Calculated properties

Q: What does PBE give for Al3PAsSb (space group Cm)?
A: The CBM effective mass is 0.33 m0.

Q: What does r2SCAN give for CaCu5 (space group P6/mmm) (+0.5% biaxial strain in the (0001) plane) (remark: doubtful)?
A: The E_strain is 0.116 meV per atom.

Q: What does PBE give for tetragonal CsReO4 (space group I4_1/amd)?
A: The calculated minimum direct energy gap is 4.148 eV.

Task: estimate the PET-OMAD-S (machine-learned potential) result for Ge5Si (space group P-3m1) (-3% biaxial strain in the (0001) plane).
Answer: E_strain 21.09 meV per atom and average of the two in-plane principal stresses (tension taken as positive) -5.312 GPa

Q: What does LDA give for InGa7S8 (space group P3m1)?
A: The CBM effective mass is 0.16 m0.

Q: What does PBEsol give for AgAl (space group Cmmm) (at 2.5 GPa)?
A: The cell volume per atom is 16.1 Å³/atom.
Experimentally, AgAl (R-3m) at ambient pressure has a volume of 17.18 Å³/atom (diffraction).

Task: estimate the PBE+D3(BJ) result for Bi2Sb2Se3Te3 (space group R3m) (-2% uniaxial strain along [1-100]) (remark: doubtful: the gap is so narrow that the bands may be inverted).
Answer: hole effective mass (harmonic mean over directions) 0.170 m0

Task: estimate the MACE-MPA-0 (machine-learned potential) result for MgPbSe2 (space group R3m).
Answer: formation energy from the elements -0.81 eV/atom

Task: estimate the PBE result for BaNa2S2 (space group P-3m1) (on the lattice of BaAg2S2).
Answer: CBM effective mass 0.65 m0

Q: What does WC give for ThB12 (space group Fm-3m)?
A: The DOS within ~0.4 eV of EF is 0.132 states/eV per atom.

Q: What does PBEsol give for Hg3AsSe4I (space group P6_3mc)?
A: The calculated minimum direct energy gap is 1.186 eV.

Q: What does RPBE give for Be2Cr (space group Fd-3m) (at 9 GPa)?
A: The cell volume per atom is 8.5 Å³/atom.